Simulation summary

Q: What does DFT-r2SCAN give for Ta4Nb2O15 (space group Cm)?
A: The density is 7.048 g/cm³, the mean distance to the nearest neighbour is 1.930 Å, the lattice constant a is 12.65 Å, the lattice constant b is 7.045 Å, the lattice constant c is 7.157 Å and the β of the conventional cell is 121.9 °.

Task: estimate the DFT-PBEsol result for Sb at the Se position (site 2 of 3) in a sheet of W<sub>3</sub>Se<sub>5</sub>S (1 in 20) (remark: doubtful).
Answer: substitution energy 2.19 eV

Task: estimate the DFT-PBEsol result for the (100) face of TaNbN<sub>2</sub> (space group Imm2) (5.9 Å film).
Answer: mean distance to the nearest neighbour 2.097 Å, distance between the film's outermost nuclei 4.237 Å and shortest distance between two atoms 2.031 Å

Q: What does DFT-HSE06 give for Ge<sub>5</sub>SnN<sub>8</sub> (space group Pm)?
A: The calculated widest gap near the Fermi level is 2.716 eV and the calculated gap between filled and empty levels is 2.716 eV.

Task: estimate the vdW-DF-cx result for PtPdGeSi (space group Pmc2<sub>1</sub>).
Answer: density of states within about 0.2 eV of the Fermi level 0.258 states/eV per atom

Q: What does DFT-PBEsol give for PbGe (space group F-43m)?
A: The lattice constant a is 6.309 Å.

Task: estimate the DFT-PBE result for the (11-20) face of SnHfGe<sub>2</sub> (space group R3m) (8.7 Å film) (remark: doubtful: the cells may differ in a second way, such as a distortion that only some of them made, so their differences needn't come from the stated change).
Answer: density of states within about 0.2 eV of the Fermi level 0.609 states/eV per atom

Q: What does PW91 give for Cd at the Li position in LiNbS<sub>3</sub> (space group R-3) (1 in 6)?
A: The calculated widest gap near the Fermi level is 0.655 eV and the calculated gap between filled and empty levels is 0.000 eV.

Task: estimate the DFT-PBE result for the (111) face of fluorite-type cobalt disilicide (space group Fm-3m) (15.5 Å film).
Answer: mean distance to the nearest neighbour 2.314 Å, distance between the film's outermost nuclei 13.77 Å and shortest distance between two atoms 2.294 Å

Task: estimate the PBE+D3 result for Ag at the Al position in AlZn (space group P-6m2) (1 in 18) (remark: doubtful).
Answer: density of states within about 0.4 eV of the Fermi level 0.328 states/eV per atom

Q: What does DFT-r2SCAN give for the (100) face of VWN<sub>2</sub> (space group Imm2) (4.2 Å film)?
A: The density of states within about 0.2 eV of the Fermi level is 0.853 states/eV per atom.

Task: estimate the DFT-PBEsol result for EuLuV<sub>2</sub>Se<sub>8</sub> (space group I-4m2).
Answer: largest spin moment on one atom 6.351 μB and energy of mixing from EuVSe4 and LuVSe4 in the I41/amd structure 5.823 meV/atom

Task: estimate the DFT-r2SCAN result for a neutral O interstitial in Mo2GaC MAX phase (space group P63/mmc) (32-atom cell, from the pure elements) (remark: doubtful: it includes the strain energy of another functional's geometry).
Answer: formation energy -0.51 eV

Q: What does optB86b-vdW give for S at the N position (site 3 of 4) in ScIn<sub>5</sub>N<sub>6</sub> (space group R3) (1 in 12)?
A: The calculated widest gap near the Fermi level is 0.446 eV and the calculated gap between filled and empty levels is 0.000 eV.

Task: estimate the revPBE result for Mg<sub>2</sub>ZnCdTe<sub>4</sub> (space group Pm).
Answer: calculated band gap 1.20 eV

Task: estimate the PBEsol+D3 result for the (111) surface of vacancy-ordered double perovskite Cs2TeCl6 (space group Fm-3m) (12.1 Å film).
Answer: electron affinity 3.53 eV

Q: What does DFT-PBE give for a neutral vacancy on the Sb sublattice (next to 3 Ga and 1 In) in CuPt-ordered InGaSb<sub>2</sub> (space group R3m) (28-atom cell, from the pure elements)?
A: The formation energy is 2.44 eV.

Q: What does DFT-PBE give for pyrite-type PtSb2 (space group Pa-3)?
A: The lattice constant a is 6.547 Å.
Experimentally, it has a = 6.44 Å.

Task: estimate the DFT-PBE result for LaFe4Sb12 (space group Im-3).
Answer: lattice constant a 9.190 Å
In experiments on it, a = 9.14 Å (powder, X-ray diffraction).

Task: estimate the DFT-r2SCAN result for TiPS<sub>3</sub> (space group R-3).
Answer: density of states at the Fermi level 0.252 states/eV per atom

Q: What does revPBE+D3(BJ) give for a sheet of AlP?
A: The ionization energy is 5.28 eV.

Q: What does PW91 give for B2 CoFe (space group Pm-3m)?
A: The largest spin moment on one atom is 2.683 μB.
Experiment gives CoFe (Pm-3m) an ordered moment of 2.9 μB (for Fe, ordered alloy, neutron diffraction and magnetometer).

Q: What does DFT-PBEsol give for the (111) face of Ag (silver) (7.2 Å film) (remark: doubtful: it includes the strain energy of another functional's geometry)?
A: The surface energy is 1.03 J/m².
Experiment gives Ag (Fm-3m) a mean surface energy of 1.14 J/m² (crystal-vapor).

Q: What does DFT-PBEsol give for the (0001) face of C40 niobium disilicide (space group P6<sub>4</sub>22) (4.4 Å film)?
A: The mean distance to the nearest neighbour is 2.564 Å, the distance between the film's outermost nuclei is 2.296 Å and the shortest distance between two atoms is 2.564 Å.